Calculated properties

Crystal	Space group	System	Functional	Remark	Result	lab value
monoclinic ZnSn₂HgTe₄	C2/m, no. 12	-	DFT (PBEsol)	-	lowest optical phonon frequency at Γ (imaginary shown as negative) 45.81 1/cm	-
hexagonal Ni₅Co	P6̄2m, no. 189	on the lattice of CoPd5	DFT (PBEsol)	-	net spin moment 0.92 Bohr magnetons per atom	-
orthorhombic CoW₂B₂	Immm, no. 71	-	PET-OMAD-S (machine-learned potential)	without LO-TO splitting	highest optical phonon frequency at Γ 628 1/cm	-
monoclinic Na₃KC₄N₄	Pm, no. 6	-	MGGAC	doubtful	electron effective mass m* 1.88 mₑ	-
tetragonal InTlCuAgS₄	I4̄, no. 82	-	DFT-LDA	-	elastic constant C44 29.20 GPa; Voigt-Reuss-Hill Poisson ratio ν_VRH 0.369; longitudinal sound speed in the polycrystalline material 4.123 km s⁻¹; isotropic aggregate VS 1.878 km s⁻¹; ΘD (elastic) 224.1 K	-
CaTi2Cu3	P4/mmm	on the lattice of CaTi2Ir3	DFT (PBEsol)	-	calculated band gap 0.00 eV	-
D022 Pt₃Ta	-	on the lattice of VPt3	MACE-MPA-0 (machine-learned potential)	without LO-TO splitting	highest optical phonon frequency at Γ 167 1/cm	-
chalcopyrite ZnSnP2	I-42d	-0.8% uniaxial strain along [001]	HSE06 hybrid DFT	-	average transverse strain 0.262 %	-
tetragonal GeC	P4₂/mnm, no. 136	-	DD-r²SCANH	-	calculated Eg^dir 3.437 eV	-
monoclinic SrGeAs₂O₈	C2/m, no. 12	on the lattice of SrGeP2O8	r2SCAN meta-GGA	without LO-TO splitting	highest optical phonon frequency at Γ 973 1/cm	-
orthorhombic Al₂SrS₂Se₂	Cccm, no. 66	-	DFT (PBEsol)	-	average volume per atom 24.5 Å^3/atom	-
triclinic AlSeCl₇	P1, no. 1	-	rVV10	-	average volume per atom 26.4 Å^3/atom	volume 28.02 Å³/atom (diffraction)
tetragonal Al₃As₂Sb	I4̄m2, no. 119	at 2 GPa	HSE06 hybrid DFT	-	calculated band gap 1.75 eV	-
Cd2In3AlO8	R-3m	-	GW (G₀W₀@r²SCAN)	-	calculated Eg^dir 2.671 eV	-
CdH4O2Br2	C2/m	on the lattice of MgH4O2Br2	evGW@r²SCAN	-	calculated Eg^dir 6.821 eV	-
Ti2CCl2	P-3m1	-	rVV10	-	lowest optical phonon frequency at Γ (imaginary shown as negative) 138.9 1/cm	-
orthorhombic In₃PAs₂	Cmc2₁, no. 36	-	r2SCAN meta-GGA	without LO-TO splitting	highest optical phonon frequency at Γ 318 1/cm	-
rhombohedral GaCuNiLa	R3m, no. 160	-	r²SCAN+rVV10	-	E_f -0.42 eV/atom	-
Rh3Cu2In	P4/mmm	-	r2SCAN meta-GGA	-	E_f -0.08 eV/atom	-
monoclinic Y₂GeCl₂	C2/m, no. 12	-	DFT-LDA	-	average volume per atom 24.1 Å^3/atom	-
monoclinic Cd₂SrK₂S₄	C2/m, no. 12	-	DFT (PBEsol)	-	ΘD (elastic) 206.0 K	-
hexagonal AgCaGe	P6₃/mmc, no. 194	-	DFT-LDA	-	calculated band gap 0.00 eV	-
tetragonal Mg₄GeSe₅	I4/m, no. 87	+1.5% biaxial strain in the (001) plane	DFT-LDA	-	elastic strain energy 4.205 meV/atom; average in-plane stress (tensile positive) 2.233 GPa	-
Pb2CdSnSe4	R-3m	-	r²SCAN+rVV10	-	E_f -0.60 eV/atom	-